Computed values

[r2SCAN] SnGe2C [R3m], -1% biaxial strain in the (0001) plane: lattice constant a = 3.743 Å, lattice constant c = 18.82 Å, density = 6.019 g/cm³, mean distance to the nearest neighbour = 2.156 Å, shortest distance from Ge to its first shell of neighbours = 1.996 Å, longest distance from Ge to its first shell of neighbours = 2.636 Å
[r2SCAN] ordered TaW0.5Mo0.5N2 [No. 156]: lattice constant a = 2.878 Å, lattice constant c = 11.58 Å, density = 13.94 g/cm³, mean distance to the nearest neighbour = 2.188 Å
[r2SCAN] PtPdTe4 [No. 164]: lattice constant a = 4.059 Å, lattice constant c = 10.71 Å, density = 8.823 g/cm³, mean distance to the nearest neighbour = 2.712 Å
[r2SCAN] hexagonal MnCoGe: lattice constant a = 4.068 Å, lattice constant c = 5.323 Å, density = 8.120 g/cm³, mean distance to the nearest neighbour = 2.453 Å [lab value: a = 4.087, c = 5.316 Å (hexagonal Ni2In-type, X-ray diffraction)]
[HSE06] ordered AlAs0.25Sb0.75 [No. 25]: lattice constant a = 4.278 Å, lattice constant b = 8.563 Å, lattice constant c = 6.034 Å, density = 4.118 g/cm³, mean distance to the nearest neighbour = 2.573 Å
[r2SCAN] Li2CdSiSe2STe [Cm]: lattice constant a = 8.220 Å, lattice constant b = 8.172 Å, lattice constant c = 7.026 Å, density = 4.004 g/cm³, mean distance to the nearest neighbour = 2.351 Å, β of the conventional cell = 124.0 °
[r2SCAN] cesium nitrate [No. 59], -1% isotropic strain within the (100) plane: lattice constant a = 5.631 Å, lattice constant b = 6.110 Å, lattice constant c = 5.035 Å, density = 3.737 g/cm³, mean distance to the nearest neighbour = 1.629 Å, shortest distance from N to its first shell of neighbours = 1.254 Å [lab value: unstrained CsNO3 (hexagonal, P31): density 3.687 g/cm³]
[r2SCAN] Ga2AlAsSb2 [No. 156], +1.5% uniaxial deformation along [0001]: lattice constant a = 4.232 Å, lattice constant c = 10.56 Å, density = 4.915 g/cm³, mean distance to the nearest neighbour = 2.567 Å, shortest distance from Ga to its first shell of neighbours = 2.474 Å, longest distance from Ga to its first shell of neighbours = 2.684 Å